Calculations on Sc3AsS2 (P-3m1) with BEEF-vdW yield a density of states within about 0.2 eV of the Fermi level of 0.493 states/eV per atom.

With r2SCAN meta-GGA, we obtain for Cs2HgClBr3 (Immm) (ε_biax = -1% in the (100) plane) an energy relative to the unstrained cell of 0.812 meV/atom and a mean in-plane stress, positive in tension of -0.343 GPa.

With DFT-LDA, we obtain for NbSiSe (P4/nmm) a density of states within about 0.4 eV of the Fermi level of 0.457 states/eV per atom.

With PET-OMAD-S (machine-learned potential), we obtain for Ti3CoIr2Al6 (Cmmm) (at 20 GPa) a lowest optical phonon at the zone centre (negative if imaginary) of 121.3 cm⁻¹.

With PET-MAD-S 1.6 (machine-learned potential), we obtain for ScPdCuSn (F-43m) a shear modulus (Hill average) of 40.48 GPa, a Young's modulus (Hill average) of 108.1 GPa, an elastic constant C11 of 134.6 GPa, an elastic constant C12 of 96.60 GPa, an elastic constant C44 of 66.78 GPa and a Poisson's ratio (Hill average) of 0.335.

Calculations on InGaSSe2 (Cc) with SevenNet-l3i5 (machine-learned potential) yield a formation energy of -0.55 eV/atom.

With MACE-MPA-0 (machine-learned potential), we obtain for beta-Si3N4 (P63/m) a volume of 10.6 Å³/atom. As measured, it has a volume of 10.40 Å³/atom (295 K, diffraction).

With HSE06 hybrid DFT, we obtain for In2GaAlP4 (Cm) a calculated band gap of 2.06 eV. In the lab, Al0.25Ga0.25In0.5P (alloy, F-43m) shows a band gap of 2.25 eV (disordered alloy, at direct-indirect crossover composition).

Calculations on VCr3 (Fm-3m) with vdW-DF2 yield a formation energy of -0.06 eV/atom.

With HISS, we obtain for MgZr3N (Pmmm) (-3.6% uniaxial deformation along [100]) (remark: without LO-TO splitting) a highest zone-center phonon of 642 cm-1.

With SCAN, we obtain for ordered CdS0.5Te0.5 (P3m1) a hole mass (harmonic mean over directions) of 0.219 m_e.

Calculations on NaAuICl (R3m) with DD-RSH-CAM yield a calculated band gap of 5.13 eV.